Computed values

We ran PW91 on SnGa2O4 (space group Ama2, orthorhombic) (+4.5% shear strain between [001] and [100]) and found that its calculated direct band gap is 3.097 eV. We ran HSE06@PBE on spinel CdGa2O4 (space group Fd-3m) and found that its calculated direct band gap is 3.079 eV. As measured, it has a band gap of 3.5 eV (powder, diffuse reflectance). We ran GW (G₀W₀@PBE) on CaZnO2 (space group P3m1) and found that its calculated direct band gap is 3.106 eV. When BAsO4 (space group I-4, tetragonal) (on the lattice of BPO4) is calculated with LDA, the calculated direct band gap is 5.340 eV. When SnSi5C6 (space group P3m1, trigonal) (-3% uniaxial strain along [1-100]) is calculated with LDA, the calculated direct band gap is 2.277 eV. We ran RPBE on In2GaAlO6 (space group R3, rhombohedral) (+3% biaxial strain in the (0001) plane) and found that its calculated direct band gap is 1.590 eV. We ran HSE06 on a sheet of BiInSeTe2 and found that its calculated direct band gap is 1.403 eV. When rocksalt LiH (+2% biaxial strain in the (001) plane, other dimensions held) is calculated with GLLB-SC, the calculated direct band gap is 6.242 eV. We ran PBE0 on Pb2ZrTiO6 (space group Amm2) (+2% uniaxial strain along [100]) and found that its calculated direct band gap is 3.980 eV. We ran AM05+U on HfZrS4 (space group Pc, monoclinic) and found that its calculated direct band gap is 1.247 eV. We ran HSE06 on a sheet of GeSb2SeTe3 (-2.4% biaxial strain in its plane) and found that its calculated direct band gap is 0.833 eV. We ran PBE on SnSi5Ge6 (space group C2, monoclinic) (+1% uniaxial strain along [010]) and found that its calculated direct band gap is 0.547 eV. We ran PBE0@PBE on NaAgCl2 (space group P4/mmm, tetragonal) (+2.4% biaxial strain in the (110) plane) and found that its calculated direct band gap is 5.494 eV. When Ba2LiInO4 (space group P4/mmm, tetragonal) is calculated with HSE06@PBE, the calculated direct band gap is 3.409 eV. When AlB3N4 (space group Imm2, orthorhombic) (at 4 GPa) is calculated with HSE06@PBE, the calculated direct band gap is 3.833 eV. We ran HSE06@PBE on SiGe (space group R-3m, rhombohedral) and found that its calculated direct band gap is 0.980 eV.